First-principles data

HSE06+D3 gives chalcopyrite zinc germanium phosphide a lattice constant a of 5.406 Å and a lattice constant c of 10.609 Å. As measured, it has a = 5.465, c = 10.771 Å (chalcopyrite, 298 K).
r2SCANh predicts that LiZnP (F-43m) has a lattice constant a of 5.705 Å. In the lab, it shows a = 5.751 Å (powder, X-ray diffraction).
LAK predicts that manganese metasilicate clinopyroxene has a lattice constant a of 9.589 Å, a lattice constant b of 9.324 Å, a lattice constant c of 5.365 Å and a cell angle β of 102.13 degrees.
HSE06+D3 predicts that Mn2BaP2 (I4/mmm) has a lattice constant a of 4.031 Å and a lattice constant c of 12.881 Å. In the lab, it shows a = 4.037, c = 13.061 Å.
HSEsol predicts that Sm-211 (CuSm2BaO5) has a lattice constant a of 12.248 Å, a lattice constant b of 5.696 Å and a lattice constant c of 7.216 Å. When CuSm2BaO5 (Pnma) is measured, a = 12.405, b = 5.744, c = 7.283 Å (diffraction, on the paper's own axes).
PBE+D3 predicts that rhombohedral zinc germanate has a lattice constant a of 14.353 Å and a lattice constant c of 9.599 Å. When it is measured, a = 14.19, c = 9.46 Å (R-3).
vdW-DF3-opt2 predicts that Ag2Y (I4/mmm) has a lattice constant a of 3.707 Å and a lattice constant c of 9.160 Å. As measured, Ag2Y (I4/mmm) has a = 3.701, c = 9.201 Å (MoSi2 type).
vdW-DF3-opt2 predicts that Gd5Si3 (P63/mcm) has a lattice constant a of 8.523 Å and a lattice constant c of 6.349 Å. Experimentally, it has a = 8.51 Å.
OFR2 gives hafnium tin carbide MAX phase a lattice constant a of 3.324 Å and a lattice constant c of 14.305 Å. As measured, Hf2SnC (P63/mmc) has a = 3.3, c = 14.4 Å.
SCAN gives marcasite-type ruthenium diantimonide (Pnnm) a lattice constant a of 5.943 Å, a lattice constant b of 6.674 Å and a lattice constant c of 3.203 Å. In experiments on it, a = 5.951, b = 6.674, c = 3.179 Å (diffraction, on the paper's own axes).
B3LYP gives Co2MnSn (Fm-3m) a lattice constant a of 6.213 Å. As measured, it has a = 5.984 Å (L2_1 Heusler).
r2SCAN+D3 gives Heusler Ru2MnGa (Fm-3m) a lattice constant a of 5.934 Å. Experiment gives Ru2MnGa (Fm-3m) a = 5.992 Å (L21, 298 K).
r2SCAN predicts that L21-AlTiNi2 has a lattice constant a of 5.847 Å. Measurements on it find a = 5.85 Å (L2_1 (Heusler)).
HSE06 predicts that cubic BaSnO3 (Pm-3m) has a lattice constant a of 4.121 Å. Measurements on it find a = 4.117 Å (cubic).
LAK predicts that Ag5CsTe3 (P42/mnm) has a lattice constant a of 15.204 Å and a lattice constant c of 4.743 Å. Experimentally, Ag5CsTe3 (P42/mnm) has a = 14.67, c = 4.6 Å.
HSE06+D3 gives zirconium tetrachloride (P2/c) a lattice constant a of 6.281 Å, a lattice constant b of 7.316 Å, a lattice constant c of 6.183 Å and a cell angle β of 109.04 degrees. As measured, it has a = 6.361, b = 7.407, c = 6.256 Å (X-ray diffraction, on the paper's own axes).
vdW-DF-cx gives delafossite copper indium oxide (R-3m) a lattice constant a of 3.308 Å and a lattice constant c of 17.393 Å. In the lab, it shows a = 3.292, c = 17.388 Å (delafossite).
RPBE predicts that SiB6 (Pm-3m) has a lattice constant a of 4.157 Å. Experimentally, it has a = 4.13 Å (diffraction).
OFR2 gives rock salt uranium nitride a lattice constant a of 4.834 Å. Experimentally, it has a = 4.89 Å.
PBE predicts that rock-salt AgF (Fm-3m) has a lattice constant a of 5.024 Å. Measurements on AgF (Fm-3m) find a = 4.922 Å (rock salt, single crystal, 100 K, single-crystal X-ray diffraction).
PBEsol predicts that IrHo (Pm-3m) has a lattice constant a of 3.361 Å. In the lab, it shows a = 3.383 Å (diffraction).
vdW-DF-cx predicts that Co2Si (Pnma) has a lattice constant a of 4.823 Å, a lattice constant b of 3.680 Å and a lattice constant c of 6.991 Å. Measurements on Co2Si (Pnma) find a = 4.906, b = 3.729, c = 7.09 Å (powder, Guinier X-ray diffraction, on the paper's own axes).
r2SCAN-L predicts that orpiment (As2S3) (P21/c) has a lattice constant a of 4.422 Å, a lattice constant b of 9.996 Å, a lattice constant c of 12.224 Å and a cell angle β of 110.76 degrees. In the lab, it shows a = 4.22, b = 9.57, c = 11.46 Å (monoclinic layered orpiment, powder XRD, on the paper's own axes).
PBEsol gives CoSc2 (I4/mcm) a lattice constant a of 6.214 Å. When CoSc2 (I4/mcm) is measured, a = 6.375, c = 5.616 Å (CuAl2 type).